Calculated properties

rev-vdW-DF2 gives Zn2AsBr (space group I-42d) a V/N of 25.4 Å³/atom.

r2SCAN gives AgCuGa4 (space group P4/mmm, tetragonal) a V/N of 17.5 Å³/atom.

PBEsol predicts that HfO8Zn6 (space group Fm-3m, cubic) (remark: without LO-TO splitting) has a top zone-centre optical mode of 636 cm^-1.

r2SCAN gives NiPtSi (space group P3m1, trigonal) (under uniaxial strain of +1.2% in the [1-100] direction) an electronic density of states near the Fermi level (within about 0.2 eV) of 0.372 states/eV per atom, a ħω_p (directional average) of 5.359 eV, a direction-averaged resistivity scaling figure of merit (ρ0λ) of 11.59 10⁻¹⁶ Ω m², a strain energy Es of 1.118 meV/atom and a uniaxial stress σ (positive in tension) of 2.243 GPa.

r²SCAN+SOC gives FH3K4 (space group I4/mmm, tetragonal) a theoretical band gap of 4.14 eV.

HSE06 predicts that N4Nb4OS3 (space group P1, triclinic) has a V/N of 13.5 Å³/atom.

MACE-MPA-0 (machine-learned potential) gives Ca2GaNiPt (space group Imm2, orthorhombic) an enthalpy of formation of -0.69 eV atom⁻¹.

HSE06 gives LiPd2Au9 (space group P-3m1) an electronic density of states near the Fermi level (within about 0.4 eV) of 0.255 states/eV per atom.

r2SCAN predicts that B4Ga2N3P3 (space group C222, orthorhombic) has a volumetric mass density of 4.195 g/cm^3, a mean nearest-neighbour (NN) spacing of 1.777 Å, a lattice parameter along the a axis of 4.436 Å, a b of 13.65 Å, a c-axis lattice parameter of 4.153 Å and a ⟨d⟩ from the Ga site to its 2 NNs of 2.068 Å.

LDA predicts that CaGaIrMg (space group R3m, rhombohedral) (remark: doubtful: it includes the strain energy of another functional's geometry) has an enthalpy of formation of -0.33 eV atom⁻¹.

PBEsol predicts that Cu2NiSn4 (space group C2/m, monoclinic) (remark: without LO-TO splitting) has a top zone-centre optical mode of 233 cm^-1.

r2SCAN gives ordered Mg0.5Zn0.5O (space group R3m, rhombohedral) (under uniaxial strain of -4.5% in the [11-20] direction) a mean transverse strain ε_trans of 1.442 %.

HSE06 predicts that ZrTa2CN2 (space group I4mm) (remark: doubtful: it includes the strain energy of another functional's geometry) has an enthalpy of formation of -1.16 eV atom⁻¹.

PBEsol predicts that cristobalite-type BPO4 (space group I-4) (at 8 GPa) (remark: without LO-TO splitting) has a top zone-centre optical mode of 1084 cm^-1.

r²SCAN+D3(BJ) predicts that ordered MgS0.6Se0.4 (space group I-4m2, tetragonal) has a relative permittivity εr (electronic contribution, averaged over directions) of 3.969, a directionally averaged long-wavelength refractive index of 1.992 and an extraordinary minus ordinary refractive index of -0.002.

r²SCAN+D3(BJ) predicts that SrAgO2 (space group C2/m) (+2.4% uniaxial strain along [001]) has a strain energy Es of 2.365 meV/atom and a uniaxial stress σ (positive in tension) of 2.089 GPa.

r2SCAN gives CuInSc (space group F-43m, cubic) a V/N of 20.3 Å³/atom.

PET-OMat-S (machine-learned potential) predicts that Co2ScSn (space group Fm-3m, cubic) has a softest optical mode frequency at q = 0 (negative if unstable) of 183.2 cm^-1.

r2SCAN predicts that Nb3Pd2 (space group I4/mmm, tetragonal) (+3% equibiaxial strain in (001)) has a softest optical mode frequency at q = 0 (negative if unstable) of 71.18 cm^-1.

PBEsol+DMFT gives Y3PdGa2 (space group P4/mmm) a largest paramagnetic-state d-shell local moment at long times of 0.016 μ_B, a largest instantaneous d-shell magnetic moment of 0.761 μ_B and a mass enhancement m*/m of 1.003.

optB88-vdW gives SSeTe2Ti2 (space group Pm, monoclinic) (remark: without LO-TO splitting) a top zone-centre optical mode of 327 cm^-1.

PBEsol gives In2Mg3Se6 (space group R3, rhombohedral) (remark: doubtful) a static dielectric constant ε0 of 9.4.

PBEsol predicts that NbS4Y (space group I4_1/a, tetragonal) (remark: doubtful) has a direction-averaged hole mass mh (harmonic mean) of 0.866 mₑ.

LDA gives Al9LaSr2 (space group R-3m, rhombohedral) a theoretical band gap of 0.00 eV.

HSE06 gives Pd2CuSn (space group I4/mmm) (-4.5% biaxial strain in the (010) plane, other dimensions held) an electronic density of states near the Fermi level (within about 0.2 eV) of 0.272 states/eV per atom, a mean Fermi speed of 10.79 10⁵ m/s and a mean in-plane stress σ∥ (positive = tensile) of -19.29 GPa.

r2SCAN predicts that LaPt2ScZn (space group I-4m2, tetragonal) (+3% equibiaxial strain in (001)) has an out-of-plane strain ε⊥ for the (001) orientation of -3.232 %.

PET-MAD-S 1.6 (machine-learned potential) predicts that ordered Sn0.5Si0.375Ge0.125 (space group Cm, monoclinic) has a GH of 31.77 GPa, a polycrystalline Young's modulus (Hill) of 80.12 GPa, a highest Γ-point phonon frequency of the simulation cell of 431.4 cm^-1, a SnGe–SnSi mixing energy (P-6m2 endmembers as reference) of 2.455 meV/atom, a Poisson's ratio (Voigt–Reuss–Hill average) of 0.261 and an empirical Vickers hardness estimate of 4.797 GPa.

HSE06+D3(BJ) predicts that 4Hb-S2Ta (space group P6_3/mmc, hexagonal) (remark: without LO-TO splitting) has a top zone-centre optical mode of 417 cm^-1. Experiment gives S2Ta (2H, P63/mmc) a highest zone-centre phonon of 404 cm⁻¹ (single crystal, 300 K, Raman spectroscopy).

PBEsol predicts that Pt3RuSr8 (space group Pm-3m, cubic) has a bulk elastic modulus of 36 GPa.

PBEsol predicts that CGe3 (space group R3m, rhombohedral) has an elastic constant C33 of 223.5 GPa, an elastic constant C44 of 53.22 GPa, a ħω_p (directional average) of 2.429 eV, an intraband plasma energy for polarisation parallel to the basal plane of 2.813 eV, a direction-averaged resistivity scaling figure of merit (ρ0λ) of 48.95 10⁻¹⁶ Ω m² and a basal-plane resistivity scaling figure of merit (ρ0λ) of 38.10 10⁻¹⁶ Ω m².

HSE06 gives CuNb2S6 (space group P-1, triclinic) an electronic density of states near the Fermi level (within about 0.4 eV) of 0.190 states/eV per atom.

LAK predicts that MgHfAu2 (space group Fm-3m) (on the lattice of MgHfPd2) has an electronic density of states near the Fermi level (within about 0.2 eV) of 0.444 states/eV per atom and a mean Fermi speed of 7.306 10⁵ m/s.